Simulation summary

Measurements on Zr (P63/mmc) find a C33 of 164.9 GPa (α, hcp, single crystal, 292.85 K, adiabatic), a C44 of 33.4 GPa (experimental value quoted from Landolt-Börnstein) and a C66 of 43.2 GPa (α, single crystal, 73 K). optB86b-vdW predicts that alpha-zirconium [P6_3/mmc] has a C33 of 170 GPa, a C44 of 23.3 GPa and a C66 of 39.7 GPa. In experiments on GaAs (F-43m), the zone-centre LO phonon is 292 cm⁻¹ (298 K, low electron density limit, Raman scattering). revPBE+D3 gives zinc-blende gallium arsenide an ω_max(Γ) with LO-TO splitting of 288 cm⁻¹ and a LO phonon frequency at Γ of 288 cm⁻¹. Experiment gives YbAl2 (Fd-3m) a = 7.884 Å (powder XRD). PBE0 predicts that C15 ytterbium dialuminide has an a-axis length of 7.964 Å. Experimentally, K4Nb6O17 (Pna21) has a band gap of 3.5 eV (layered compound). r²SCAN+D3 predicts that tetrapotassium hexaniobate [Pna2_1] has a calculated bandgap energy of 3.33 eV.